DFT results

formula	symmetry	case	functional	remark	result	experiment
orthorhombic SnCoCuTe4	Imma	-	DFT-r2SCAN	-	ΘD (elastic) 230.2 K	-
C40 CrSi2	P6222	-	DFT-HSE06	-	cell volume per atom 11.4 Å^3/atom	volume = 12.02 Å³/atom (diffraction)
trigonal TiP2O6F2	P-3	-	r²SCAN+D3(BJ)	doubtful	direction-averaged hole mass mh (harmonic mean) 4.191 m0	-
hexagonal Al2Ag3Sr	P6/mmm	-	r²SCAN+rVV10	-	density of states within about 0.2 eV of the Fermi energy 0.449 states/eV per atom	-
trigonal Zr3TiC2Sn2	P3m1	-	DFT-r2SCAN	-	elastic stiffness constant C33 254.5 GPa; elastic stiffness constant C44 94.68 GPa; Poisson's ratio from the Hill-averaged bulk and shear moduli 0.232; vL (polycrystal) 6.046 km/s; transverse elastic wave velocity in the polycrystal 3.571 km/s; ΘD (elastic) 455.6 K	-
Ag4Co3IrTe8	R-3m	-	r²SCAN+rVV10	-	density of states within about 0.4 eV of the Fermi energy 0.306 states/eV per atom	-
orthorhombic Gd2B3C2	Cmmm	-	DFT-HSE06	-	computed VBM–CBM gap 0.00 eV	-
tetragonal AuPdYb2Sb2	P-4m2	-	DFT-r2SCAN	without LO-TO splitting	highest optical phonon frequency at Γ 144 cm⁻¹	-
triclinic BiHfBa2O6	P-1	(010)-plane biaxial strain: -1.6%	DFT-r2SCAN	-	longest O–neighbour distance in the first coordination sphere 2.225 angstrom; (010) out-of-plane strain 1.399 %	-
monoclinic BiFeTe	P2_1/c	-	DFT-PBEsol	-	cell volume per atom 21.0 Å^3/atom	-
tetragonal Ni2RuWGe2	P4mm	-	DFT-HSE06	-	total magnetic moment per atom 0.34 Bohr magnetons per atom	-
trigonal Ti3Se2Te4	P-3m1	-	HSE06+D3(BJ)	-	cell volume per atom 22.9 Å^3/atom	-
tetragonal Pt2CoW	I4/mmm	ferromagnetic configuration	DFT-r2SCAN	-	total magnetic moment per atom 0.32 Bohr magnetons per atom	-
tetragonal In3LiSb2Te2	P-4m2	-	SCAN+rVV10	-	direction-averaged hole mass mh (harmonic mean) 0.116 m0	-
orthorhombic InBiS3	Cmc2_1	-	DFT-r2SCAN	doubtful: it includes the strain energy of another functional's geometry	formation energy per atom -0.57 eV per atom	-
trigonal In5Au3Ag3Pd	P3m1	-	DFT-HSE06	-	formation energy per atom -0.11 eV per atom	-
orthorhombic IrTi2WO8	Cmm2	[001] axis strained uniaxially by -0.75%	DFT-PBEsol	-	cell volume per atom 10.7 Å^3/atom	-
trigonal RhIrSrO6	P-31c	-	optB88-vdW	doubtful: it includes the strain energy of another functional's geometry	E − E(P312 ordering) 0.114 meV/atom	-
r-Al2Ti	-	(100)-plane biaxial strain: -1.6%	MACE-MPA-0 (machine-learned potential)	-	cell volume per atom 15.5 Å^3/atom	unstrained Al2Ti (Cmmm): volume = 16.09 Å³/atom (diffraction)
tetragonal SnGe4S2Te3	I4mm	-	DFT-HSE06	-	computed lowest direct band-gap energy E_dir 0.394 eV	-
trigonal YCa2Se3	P-3m1	-	DFT-r2SCAN	-	elastic stiffness constant C33 102.9 GPa; elastic stiffness constant C44 51.48 GPa; Poisson's ratio from the Hill-averaged bulk and shear moduli 0.228; vL (polycrystal) 5.085 km/s; transverse elastic wave velocity in the polycrystal 3.017 km/s; ΘD (elastic) 339.6 K	-
NaAlSe2	I-42d	-0.8% uniaxial strain along [110]	DFT-PBEsol	-	cell volume per atom 25.8 Å^3/atom	unstrained NaAlSe2 (C2/c): volume = 24.88 Å³/atom (diffraction)
orthorhombic AlIn5P4Sb2	Pmm2	-	PBEsol0	-	computed lowest direct band-gap energy E_dir 1.317 eV	-
YMnFeGe2	I-4m2	-0.75% biaxial strain in the (001) plane	DFT-HSE06	-	total magnetic moment per atom 1.16 Bohr magnetons per atom	-